Calculated properties

Q: What does vdW-DF-C09 give for Sr2CuFeO3Se (P4/nmm) (remark: doubtful: it includes the strain energy of another functional's geometry)?
A: The E_f is -2.04 eV atom⁻¹.

Task: estimate the RPA@r2SCAN result for ScRh intermetallic (P4/mmm, no. 123).
Answer: E_f -1.04 eV atom⁻¹
Experimentally, ScRh (Pm-3m) has a formation enthalpy of -189 kJ/mol, or -0.979 eV/atom.

Task: estimate the PET-OMat-S (machine-learned potential) result for Sb3Se4 (P63/m).
Answer: E_f -0.10 eV atom⁻¹

Q: What does PBEsol give for TbMn4Au intermetallic (F-43m, no. 216) (remark: not the ground state)?
A: The E_f is 0.15 eV atom⁻¹.

Task: estimate the LDA result for ordered InP0.5Sb0.5 (Pmc21, no. 26) (remark: doubtful: it includes the strain energy of another functional's geometry).
Answer: E_f -0.11 eV atom⁻¹

Task: estimate the r2SCAN result for ordered In0.5Ga1.5Al2NSb3 (Cm, no. 8).
Answer: E_f -0.06 eV atom⁻¹

Task: estimate the HSE06 result for the strontium lanthanum oxide SrLaO4 (C2/m, no. 12) (C2/m order with 54% unlike pairs) (remark: doubtful: it includes the strain energy of another functional's geometry).
Answer: E_f -2.23 eV atom⁻¹

Q: What does PBEsol give for the lead cadmium tin selenide PbCdSn2Se4 (Imma, no. 74)?
A: The E_f is -0.45 eV atom⁻¹.

Task: estimate the SevenNet-0+D3(BJ) (machine-learned potential) result for C2H12F6N6Ti (C2/m, no. 12).
Answer: E_f -1.22 eV atom⁻¹

Q: What does SevenNet-0 (machine-learned potential) give for ordered Mg0.25Cd0.5Hg0.25Te (P3m1, no. 156) (P3m1 order with 30% unlike pairs)?
A: The E_f is -0.51 eV atom⁻¹.

Q: What does PET-OMAD-S (machine-learned potential) give for the silver aluminum tin selenide AgAlSnSe4 (I-4, no. 82)?
A: The E_f is -0.46 eV atom⁻¹.

Q: What does r2SCAN give for MnCo2Al3 (I4/mmm) (remark: doubtful)?
A: The E_f is -0.41 eV atom⁻¹.

Task: estimate the PBEsol result for the rubidium calcium magnesium antimonide Rb2CaMgSb2 (P-4m2, no. 115).
Answer: E_f -0.69 eV atom⁻¹

Q: What does vdW-DF-C09 give for ordered Mg0.6Hg0.4Se0.4Te0.6 (Imm2, no. 44)?
A: The E_f is -0.61 eV atom⁻¹.

Q: What does WC give for Li2Al intermetallic (Cmcm, no. 63)?
A: The E_f is -0.11 eV atom⁻¹.

Q: What does SevenNet-0 (machine-learned potential) give for Mn2IrCo2PtAl2 (P-4m2, no. 115)?
A: The E_f is -0.55 eV atom⁻¹.

Task: estimate the HSE06 result for Th2CrSnN2As2 (P-4m2, no. 115) (remark: doubtful: it includes the strain energy of another functional's geometry).
Answer: E_f -1.07 eV atom⁻¹

Q: What does rev-vdW-DF2 give for PdHF6 (C2/m, no. 12)?
A: The E_f is -1.15 eV atom⁻¹.

Task: estimate the LDA result for InAlTe2 (R3m) (remark: doubtful: it includes the strain energy of another functional's geometry).
Answer: E_f -0.27 eV atom⁻¹

Q: What does PET-OMAD-S (machine-learned potential) give for ordered RuSi0.5Ge0.5 (P-3m1, no. 164)?
A: The E_f is -0.51 eV atom⁻¹.

Q: What does TM give for the vanadium boride VB4 (Immm, no. 71) (remark: doubtful: it includes the strain energy of another functional's geometry)?
A: The E_f is -0.33 eV atom⁻¹.

Task: estimate the r2SCAN result for CuAuSn6 intermetallic (R-3, no. 148).
Answer: E_f 0.09 eV atom⁻¹

Task: estimate the PET-OMAD-S (machine-learned potential) result for AuCu2Al (P4/mmm).
Answer: E_f -0.24 eV atom⁻¹

Q: What does PBEsol give for the rubidium yttrium thallium selenide RbY2TlSe4 (P-6m2, no. 187)?
A: The E_f is -1.56 eV atom⁻¹.